Computed values

When MgO2Zn (space group P3m1) ((0001) in-plane biaxial strain of -0.75%) is calculated with WC, the elastic strain energy is 1.037 meV per atom and the mean in-plane normal stress in the tension-positive convention is -1.523 GPa.
We ran r2SCAN on CoGe2Na2O6 (space group Fdd2) and found that its maximum spin magnetic moment on a single atom is 2.630 μB.
We ran SevenNet-0 (machine-learned potential) on AuCuSn2 (space group Imm2) (+2% biaxial strain parallel to (010), zero out-of-plane strain) and found that its elastic strain energy is 7.741 meV per atom and its mean in-plane normal stress in the tension-positive convention is 2.720 GPa.
We ran PBE on C4Hf2MoNb (space group Cmm2) and found that its E_form is -0.13 eV per atom.
We ran r2SCAN on As3Ga2Sb (space group P3m1) (remark: without LO-TO splitting) and found that its top zone-centre optical mode is 277 1/cm.
When GeSiO4 (space group P63) (on the lattice of SnSiO4) is calculated with rigid-ion Morse (force field) (remark: doubtful), the frequency of the lowest Γ-point optical mode (negative values denote imaginary frequencies) is 87.86 1/cm.
We ran PBE on P2W (space group Cmc21) ((100) in-plane biaxial strain of -0.5%) and found that its calculated E_gap is 0.00 eV. When unstrained P2W (Cmc21) is measured, the band gap is 0 eV (a metal, no gap).
When a sheet of PbO is calculated with HSE06, the calculated smallest direct gap is 3.367 eV.
When an isolated sheet of S4SnTa is calculated with PBE, the work function Φ is 5.62 eV.
When face-centered cubic Ru is calculated with PBEsol, the C44 is 264.2 GPa, the Poisson's ratio νH in the Hill approximation is 0.252, the aggregate compressional wave velocity VP is 6.945 km s⁻¹, the polycrystalline transverse sound velocity is 3.999 km s⁻¹ and the θD from the mean sound velocity is 556.9 K. Experiment gives Ru (P63/mmc) a longitudinal speed of sound of 6530 m/s and a transverse speed of sound of 3.93 km/s (single crystal, 295 K). Experiment gives Ru (hcp, P63/mmc) a Poisson's ratio of 0.25 (298 K, annealed). Experiment gives Ru (hexagonal, P63/mmc) a Debye temperature of 600 K.
We ran PBE+D3(BJ) on Mo2SSe3 (space group P3m1) ([1-100], [11-20] shear strain component = +4.5%) and found that its hole effective mass mh* harmonically averaged over directions is 0.883 m₀, its elastic strain energy is 9.154 meV per atom and its shear stress is 3.413 GPa.
When Ca2O6SiTi (space group Fm-3m) is calculated with r2SCAN, the calculated smallest direct gap is 2.881 eV.
We ran HSE06@PBE on Al3As2InP2 (space group Pmm2) (at a pressure of 1.5 GPa) and found that its calculated smallest direct gap is 2.015 eV.
When an isolated sheet of Re3SSe5 is calculated with LDA (remark: doubtful), the work function Φ is 4.67 eV.
When CaLiO4V (space group Cmcm) is calculated with r2SCAN, the total magnetic moment per atom is 0.00 Bohr magnetons per atom.
When AlGaP2 (space group P4/mmm) is calculated with r2SCAN, the incompressibility is 104 GPa.
When Cu6PtRh (space group P-6m2) ((10-10) in-plane biaxial strain of -2%) is calculated with PBE, the V/N is 12.7 Å³ per atom.
We ran PW91 on SnGe3O8 (space group R-3) (remark: doubtful) and found that its hole effective mass mh* harmonically averaged over directions is 0.826 m₀.
We ran PBEsol on As2CaCoNi (space group I-4m2) ((110) in-plane biaxial strain of +1%) and found that its DOS within ~0.2 eV of EF is 0.773 states/eV per atom, its spin polarization P close to the Fermi level is -30.52 %, its maximum spin magnetic moment on a single atom is 0.632 μB, its elastic strain energy is 0.836 meV per atom and its mean in-plane normal stress in the tension-positive convention is 0.946 GPa.
When an isolated sheet of GaTe (uniaxial strain of -0.75% parallel to the shortest primitive vector) is calculated with rSCAN, the conduction band minimum below the vacuum level is 3.76 eV.
We ran HSE03 on Ba2HfO6Ru (space group P4/mmm) (remark: not the ground state; doubtful: the k-mesh, or the interpolation on it, may be too coarse) and found that its maximum spin magnetic moment on a single atom is 1.551 μB.
When O4ScTa (space group Pnc2) (+1.6% [001] uniaxial strain, lateral dimensions fixed) is calculated with HSE06+D3(BJ), the calculated smallest direct gap is 5.240 eV.
When BrCl5Na6 (space group Cmmm) ((010) in-plane biaxial strain of -0.5%) is calculated with rev-vdW-DF2, the hole effective mass mh* harmonically averaged over directions is 1.312 m₀.
We ran PBEsol on 4H-Si (space group P63/mmc) and found that its C33 is 202.0 GPa, its C44 is 50.70 GPa, its Poisson's ratio νH in the Hill approximation is 0.233, its Vickers hardness HV from an empirical formula is 9.198 GPa, its aggregate compressional wave velocity VP is 8.676 km s⁻¹ and its polycrystalline transverse sound velocity is 5.117 km s⁻¹. As measured, Si (Fd-3m) has a Poisson's ratio of 0.23 (polycrystal) and a Vickers hardness of 1100 kgf/mm². As measured, Si (cubic, Fd-3m) has a longitudinal speed of sound of 8.98 km/s (0 K). As measured, Si (diamond, Fd-3m) has a transverse speed of sound of 5845 m/s, or 5.845 km/s (298 K).